With PET-OMat-S+D3(BJ) (machine-learned potential), we obtain for an atomically thin sheet of Na2UI6 (R-3) (layer count 1) a cleavage energy of 0.20 J/m2.
With DFT (PBEsol), we obtain for Cd_Ag in BaAgTeF (P4/nmm) (25% Cd doping) (remark: doubtful) a largest spin moment on one atom of 0.113 μB.
With r2SCAN meta-GGA, we obtain for Cl_S in TiS (titanium monosulphide) (P-6m2) (1/27 substitution) a substitution energy of 1.37 eV.
With PET-OMat-S (machine-learned potential), we obtain for ordered YSc2PAs1.5Sb0.5 (Cm) a transverse speed of sound in a polycrystal of 3.119 km/s and an elastic Debye temperature of 366.6 K.
Calculations on V_Pd^{×} in MgLaPd2 (R-3m) (supercell size: 64 atoms, reference: pure elements) with HSE06 hybrid DFT (remark: doubtful: it includes the strain energy of another functional's geometry) yield a formation energy of 1.72 eV.
With r2SCAN meta-GGA, we obtain for NaLuS2 (I41/amd) a volume of 21.1 Å³/atom. Measurements on NaLuS2 (R-3m) find a volume of 21.49 Å³/atom (293 K, diffraction).
Calculations on Sn substituting for Bi in Bi2Sb2SeTe5 (C2/m) (1 in 6) with r2SCAN+D3(BJ) yield a substitution energy of 0.35 eV.
Calculations on N_i^{×} in Ti8N4O (P-4m2) (supercell size: 26 atoms, reference: pure elements) with r2SCAN meta-GGA yield a formation energy of -3.73 eV.
With DFT (PBEsol), we obtain for γ-magnesium orthogermanate a volume of 10.1 Å³/atom. When it is measured, the volume is 10.01 Å³/atom (diffraction).
With DFT (PBEsol), we obtain for a Pt3Ni7(110) slab (Pmm2) (8.4 Å thick film) a density of states within about 0.2 eV of the Fermi level of 1.702 states/eV per atom, a spin polarisation near the Fermi level of -62.48 % and a largest spin moment on one atom of 0.792 μB.
Calculations on a (101)-cut slab of ScTa2Ga4 (film thickness ~13 Å, plane indexed on the ordered lattice) with r2SCAN meta-GGA yield a density of states within about 0.2 eV of the Fermi level of 0.512 states/eV per atom.
With PBEsol0, we obtain for Fe_In in delafossite silver indium oxide (14.3% Fe doping) a calculated gap between filled and empty levels of 2.328 eV, a net spin moment of the cell of 1 μB and a largest spin moment on one atom of 1.030 μB.
With DFT (PBEsol), we obtain for Ti5Hf2C2N5 (P-1) a density of states within about 0.4 eV of the Fermi level of 0.324 states/eV per atom.
Calculations on Bi_Ti in Ti3Ni4 (R-3) (1/12 substitution) with r2SCAN meta-GGA (remark: doubtful: the cells may differ in a second way, such as a distortion that only some of them made, so their differences needn't come from the stated change) yield a lattice constant c of 4.988 Å, a mean distance from the doped site to its 10 nearest neighbours of 2.811 Å and a change in volume per atom of 2.401 %.
Calculations on Hf5Si4 (P41212) with HSE06 hybrid DFT (remark: doubtful: it includes the strain energy of another functional's geometry) yield a formation energy of -0.86 eV/atom.
With DFT (PBEsol), we obtain for Mg2Ir3Zn3 (Amm2) a density of states within about 0.2 eV of the Fermi level of 0.527 states/eV per atom, a shear modulus (Hill average) of 63.86 GPa, a Young's modulus (Hill average) of 168.9 GPa, a Poisson's ratio (Hill average) of 0.322, a longitudinal speed of sound in a polycrystal of 4.585 km/s and a transverse speed of sound in a polycrystal of 2.348 km/s.
With OFR2, we obtain for In2CrAlO6 (R3) a hole mass (harmonic mean over directions) of 3.298 m_e and a largest spin moment on one atom of 2.794 μB.
With r2SCAN+D3(BJ), we obtain for an atomically thin sheet of TaWS4 (Pmmn) (3-layer) a cleavage energy of 0.50 J/m2.
With r2SCAN meta-GGA, we obtain for Ni_Mn in CaMn4Al8 (I4/mmm) (12.5% Ni doping) (remark: doubtful: the cells may be in different spin or electronic states, so their differences needn't come from the stated change) a mean distance from the doped site to its 10 nearest neighbours of 2.603 Å.
Calculations on an atomically thin sheet of Co2NiTe6 (P-31m) (layer count 1) with rVV10 yield a work function of 5.00 eV.
Calculations on H_i^{×} in AlB2-type BaGa2 (24 atoms per supercell) with r2SCAN meta-GGA yield a largest shift of a host atom of 0.130 Å.
With r2SCAN meta-GGA, we obtain for Cr substituting for Pt in PtMn (P4/mmm) (1 in 16) a density of states within about 0.4 eV of the Fermi level of 0.397 states/eV per atom, a spin polarisation near the Fermi level of 2.49 %, a net spin moment of the cell of 4.174 μB and a largest spin moment on one atom of 3.786 μB.
With r2SCAN+D3(BJ), we obtain for the (100) surface of SnGeO4 (I41md) (9.8 Å film) (remark: doubtful: the cell isn't fully relaxed) an electron affinity of 6.06 eV.
With DFT (PBEsol), we obtain for In2BPAs2 (Imm2) a bulk modulus of 75 GPa.